Calculated properties

Crystal, Space group, Functional, Remark, Computed E_g [eV], observed
hexagonal KCo2In9, "P6/mmm, hexagonal", r²SCAN+rVV10, -, 0.00, -
orthorhombic LiCaP, "Pnma, orthorhombic", optB86b-vdW, -, 1.28, -
Ba4Ca3, I4/mmm, r2SCAN, -, 0.00, -
triclinic Ag2HgSnTeSe3, "P1, triclinic", HSE06+D3, -, 0.65, -
tetragonal Sr5O4, "I4/m, tetragonal", HSE06, -, 0.56, -
tetragonal PrBi2O4Br, "P4/mmm, tetragonal", HSE06, 4f levels left out, 2.14, -
tetragonal LiIn7Te4Se16, "I-4, tetragonal", HSE06, -, 0.00, -
monoclinic NaSH, "P21/m, monoclinic", r²SCAN+rVV10, -, 3.98, -
monoclinic Al31Si16SbTe16, "P2, monoclinic", DD-r²SCANH with spin-orbit coupling, -, 0.88, -
hexagonal Na2CO3, -, HSE06, -, 5.22, -
trigonal BaZn2As2, "P-3m1, trigonal", HSE06, -, 0.95, "BaZn2As2 (tetragonal ThCr2Si2-type (beta), I4/mmm): band gap = 0.23 eV (ceramic, four-probe dc conductivity)"
monoclinic Mg2HgTe3, "Cc, monoclinic", HSE06+D3, -, 2.24, -